Calculated properties

r2SCAN predicts that the (100) facet of Ruddlesden–Popper TiLaKO4 (slab thickness = 9.5 Å) has an ionization potential of 4.6 eV.

PBE+U gives the (010) surface of Li2FeCoO4 (C2/m) (4.2 Å film) an ionization potential of 4.5 eV.

PBE predicts that TiHf2GeO8 (Pmmm) has a lattice constant a of 3.094 Å, a lattice constant b of 6.625 Å, a lattice constant c of 6.721 Å, a density of 7.298 g/cm³, a mean distance to the nearest neighbour of 1.982 Å and a mean distance from Hf to its 6 nearest neighbours of 2.078 Å.

PBE predicts that the (10-10) facet of CrMoC2 (P-3m1) (slab thickness = 4.9 Å) (remark: doubtful) has a work function of 4.5 eV.

LDA gives the (111) facet of Fe (Fm-3m) (slab thickness = 15.7 Å) (remark: doubtful) a work function of 5.1 eV. In experiments on Fe (bcc, Im-3m), the work function is 4.81 eV (single crystal, (111) face, photoemission).

PBEsol predicts that the (010) facet of LiNaH4N2 (Fdd2) (slab thickness = 10.5 Å) has an ionization potential of 4.0 eV.

PET-OMat-S (machine-learned potential) gives rhombohedral Sb (R-3m) a volume of 32 Å³/atom. As measured, Sb (R-3m) has a volume of 30.20 Å³/atom (diffraction).

PBE predicts that a (110) film of InSb (roughly 12 Å in thickness, outermost Sb sites occupied by P) has an ionization potential of 4.7 eV.

PBEsol gives Cd2MgO3 (Cm) (remark: doubtful: it includes the strain energy of another functional's geometry) a formation energy of -1.5 eV/atom.

MS2 gives a neutral Cd-site vacancy in ZnCdMg2O4 (P3m1) (simulation box of 32 atoms) a net spin moment of the cell of 2 μB and a largest spin moment on one atom of 0.457 μB.

PBE+D3(BJ) gives a sheet of HfZr2Se6 (R-3) (4 layers) a cleavage energy of 0.5 J/m2.

PBEsol gives the (100) facet of MoTi4N5 (C2/m) (slab thickness = 17.2 Å) a surface energy of 2.9 J/m2.

r2SCAN gives a sheet of Sb2SeTe2 (R3m) (layer count 1) (remark: doubtful) an ionization potential of 5.6 eV.

PBEsol predicts that Ti2ZrSi3O12 (P1) has a formation energy of -3.0 eV/atom.

r2SCAN gives Nb2InLiN4 (F222) a calculated band gap of 0.0 eV.

PBEsol gives the (0001) facet of A-type Lu2O3 (slab thickness = 11.4 Å) an ionization potential of 6.5 eV.